Computed values

Formula; Space group; Case; experiment; Functional; Remark; Result
ordered GaP0.375As0.375Sb0.25; #6; applied [001]–[010] shear of +5.4%; -; PBEsol; doubtful: the gap is so narrow that the bands may be crossed or inverted; calculated smallest direct gap 0.068 eV
trisodium hexafluoroaluminate; #225; -; Na3AlF6 (P21/c): volume = 11.72 Å³/atom (diffraction); r²SCAN; doubtful; volume 12.1 Å³/atom
NaCa3VO6; #167; -; -; r²SCAN; -; net moment 0.00 μB/atom
Rh2Cu; #140; -; -; PBE; -; net moment 0.55 μB/atom
WTiRu2O8; #10; ε_[001] = -1.5%, uniaxial; -; PBEsol; -; volume 10.6 Å³/atom
Nb8C3N5; #47; +0.5% (001) biaxial strain; -; PBE; -; "density of states within about 0.4 eV of the Fermi level 0.426 states/eV per atom; mean in-plane stress, positive in tension 2.112 GPa"
LiAgTa2O6; #146; -1% (0001) biaxial strain; -; LDA; -; calculated band gap 2.21 eV
ordered Sn0.2Si0.8C; #156; -; -; GLLB-SC; -; mean electron mass 0.44 m_e
WSSe; -; sheet, -0.75% biaxial strain in its plane; -; PBE; -; "energy relative to the unstrained cell 1.761 meV/atom; mean in-plane stress, positive in tension -1.233 N/m"
LaGdO2Se; #156; -; -; PBE; -; energy of formation -3.09 eV/atom
LiGaMo2O8; #2; -3.6% (010) biaxial strain; LiGaMo2O8 (P-1): a = 6.723, b = 7.098, c = 7.258 Å (single crystal, 293 K, single-crystal diffraction, on the paper's own axes); r²SCAN; doubtful: two programs disagree under PBEsol; "lattice constant b 7.254 Å; lattice constant c 7.020 Å; strain normal to the (010) plane 3.156 %"
α-quartz silicon dioxide; -; under biaxial strain of +2.4% in the (0001) plane, other dimensions fixed; -; non-SCC DFTB (tight binding); -; "energy relative to the unstrained cell 3.206 meV/atom; mean in-plane stress, positive in tension 1.658 GPa"
ordered Ta0.5Nb0.5P; #187; pressurized to 8 GPa; -; PBE; -; "density of states within about 0.2 eV of the Fermi level 0.170 states/eV per atom; mean Fermi velocity 3.751 10⁵ m/s"
Nb2Se3Te; P-3m1; P-3m1 order with 20% unlike pairs; -; PBE; doubtful: it includes the strain energy of another functional's geometry; energy relative to the P3m1 order with 20% unlike pairs 3.002 meV/atom
Li3TaSe2Te2; #35; -; -; MS2; -; calculated band gap 2.17 eV
YVO3; #74; -; YVO3 (Pnma): volume = 11.14 Å³/atom (diffraction); PBEsol; -; volume 11.0 Å³/atom
TiBiFe2O6; #146; +3% (0001) biaxial strain; -; PBEsol; -; net moment 0.00 μB/atom
Na3OCl; #221; +1% (111) biaxial strain; -; PET-OMAD-S (machine-learned potential); -; "energy relative to the unstrained cell 0.691 meV/atom; mean in-plane stress, positive in tension 0.624 GPa"
PtCoSi; P63/mmc; -; -; PBE; -; density of states within about 0.2 eV of the Fermi level 0.560 states/eV per atom
L12-ordered CuAu3; -; -; -; PBEsol; -; bulk modulus 171 GPa
Pb3GeSe4; -; 2D sheet; -; LAK; doubtful; ionization energy 3.92 eV
Pd3Pt3Si2; #47; at the lattice parameters of Pd3Ni3Si2; -; PBEsol; -; density of states within about 0.2 eV of the Fermi level 0.253 states/eV per atom
ordered W0.5Mo0.5O3; #74; +0.5% (100) biaxial strain; -; PET-OMAD-S (machine-learned potential); -; "energy relative to the unstrained cell 0.853 meV/atom; mean in-plane stress, positive in tension 1.892 GPa"
SiSe2; Ibam; -3.6% uniaxial strain along [001]; -; r2SCAN+D3(BJ); -; "hole mass (harmonic mean over directions) 1.342 m_e; energy relative to the unstrained cell 10.72 meV/atom; uniaxial stress, positive in tension -3.301 GPa"